formula & space group & case & method & V/N [Å^3/atom] & expt. \\
\hline
Li$_{3}$Mn$_{2}$Si & #227 & - & GGA-PBE & 15.6 & - \\
HfTiN & Cmmm & -1% biaxial strain in the (010) plane & GGA-PBE & 13.7 & - \\
CoPtGeSi & #6 & -0.75% biaxial strain in the (001) plane & PET-OMat-S (machine-learned potential) & 14.3 & - \\
ReSeTe & #160 & - & PBE+D3(BJ) & 21.3 & - \\
Mg$_{2}$CuGeO$_{4}$ & #8 & - & optB88-vdW & 10.6 & - \\
AlB$_{2}$ & #191 & +2.25% biaxial strain in the (10-10) plane & GGA-PBEsol & 8.8 & - \\
NbSeTe & P-6m2 & - & vdW-DF2 & 28.8 & - \\
ZrSe$_{2}$ & #141 & - & r2SCAN+D3(BJ) & 26.2 & - \\
TiSi$_{2}$O$_{6}$ & #21 & at 12 GPa & rigid-ion Morse (force field) & 14.2 & - \\
Co3Pt2Pd & P4/mmm & +0.8% uniaxial strain along [110] & GGA-PBEsol & 12.9 & - \\
Au$_{8}$S & #216 & - & r²SCAN & 19.8 & - \\
CrVS2Se2 & P3m1 & - & r2SCAN+rVV10 & 18.3 & - \\
AgCuAl & #156 & - & GGA-PBEsol & 14.5 & - \\
ordered Ge$_{0.25}$Si$_{0.75}$O$_{2}$ & #150 & P321 order with 50% unlike pairs & SevenNet-l3i5 (machine-learned potential) & 16.7 & - \\
ordered Cd$_{0.6}$Zn$_{0.4}$O & #166 & +2% uniaxial strain along [0001] & GGA-PBE & 12.2 & - \\
Si-II & - & - & GFN1-xTB (tight binding) & 16.8 & Si (Fd-3m): volume = 20.02 Å³/atom (300 K, diffraction) \\